According to DFT (r2SCAN), Ca2SeBr2 (P-3m1) has an electronic band gap at the r2SCAN level without SOC of 3.66 eV.
At the DFT (r2SCAN) level, Mg9Si5 (R32) shows an electronic band gap at the r2SCAN level without SOC of 0.18 eV.
At the DFT (r2SCAN) level, C21H17ClFN3O2 (P1) shows an electronic band gap at the r2SCAN level without SOC of 3.63 eV.
At the DFT (r2SCAN) level, K2(H6TeO6)(SeO4) (C2/c) shows an electronic band gap at the r2SCAN level without SOC of 4.47 eV.
According to DFT (r2SCAN), MgZrMo3O12 (Pna21) has an electronic band gap at the r2SCAN level without SOC of 3.93 eV.
In experiments on Zn2VN3 (alloy, P63mc), the band gap is 2.15 eV (film, optical transmittance edge). According to DFT (r2SCAN), Zn2VN3 (Cmc21) has an electronic band gap at the r2SCAN level without SOC of 1.47 eV.
According to DFT (r2SCAN), C5H16ClN2O4PPd (P-1) has an electronic band gap at the r2SCAN level without SOC of 2.51 eV.
At the DFT (r2SCAN) level, Sr2BiCuO6 (C2/m) shows an electronic band gap at the r2SCAN level without SOC of 0.97 eV.
According to DFT (r2SCAN), LaAu3(CN)6·3H2O (P63/mcm) has an electronic band gap at the r2SCAN level without SOC of 1.87 eV.
At the DFT (r2SCAN) level, Sr6AsN2Cl3 (C2/m) shows an electronic band gap at the r2SCAN level without SOC of 1.96 eV.
At the DFT (r2SCAN) level, Au2SeBr3 (P-1) shows an electronic band gap at the r2SCAN level without SOC of 0.35 eV.
According to DFT (r2SCAN), HgAsO3 (P-31m) has an electronic band gap at the r2SCAN level without SOC of 1.85 eV.